Simulation summary

Calculations on Cs2SnHgBr6 (R-3) with GW (G0W0@HSE06) yield a computed smallest direct gap of 2.303 eV. Calculations on yttrium tantalum arsenide (YTaAs) (I4/mmm) with WC (remark: doubtful) yield an average DOS within approximately ±0.4 eV of the Fermi level of 0.620 states/eV per atom. With GGA-PBEsol, we obtain for magnesium mercury sulfide (MgHgS2) (P3m1) an electron band mass of 0.10 m_0. With PBEsol+SOC, we obtain for the Mn-Fe-Co-Sn compound MnFeCoSn (Pmmm) (lattice parameters set to MnCoRuSn values) a net magnetic moment μ of 1.31 μ_B/atom. In the lab, unstrained MnFeCoSn (F-43m) shows a saturation moment per atom of 1.025 μB (5 K, SQUID-VSM magnetometry). Calculations on AgCu (Pm-3m) (on the lattice of PdCu) with r²SCAN (remark: doubtful) yield an average band velocity magnitude at E_F of 11.48 10⁵ m/s. With rSCAN, we obtain for the Mg-Zr-Ru-Rh compound MgZrRuRh (P4mm) a volume per atom of 16.1 Å^3/atom. Calculations on zirconium nitride (Zr4N3) (R-3m) with GGA-PBEsol (remark: without LO-TO splitting) yield a maximum zone-center phonon frequency (no LO-TO splitting) of 524 cm-1. With r²SCAN, we obtain for K5AgO2S (P4/mmm) (remark: without LO-TO splitting) a maximum zone-center phonon frequency (no LO-TO splitting) of 548 cm-1. With rev-vdW-DF2, we obtain for hafnium platinum telluride (HfPt2Te6) (R-3) (remark: without LO-TO splitting) a maximum zone-center phonon frequency (no LO-TO splitting) of 172 cm-1. With GGA-PBEsol, we obtain for hafnium zirconium titanium oxide (Hf2ZrTiO8) (Cmm2) ((001) in-plane biaxial strain of -1.2%) an E_strain of 3.994 meV atom⁻¹ and a mean in-plane normal stress in the tension-positive convention of -4.509 GPa. Calculations on cesium rubidium sodium fluoride (CsRb2NaF4) (Imm2) with SG4 (remark: doubtful) yield a hole effective mass m_h* harmonically averaged over directions of 4.380 m_0. With TASK, we obtain for Ba4N2HI (R-3m) (+0.75% strain applied along the [0001] axis) a computed smallest direct gap of 2.231 eV.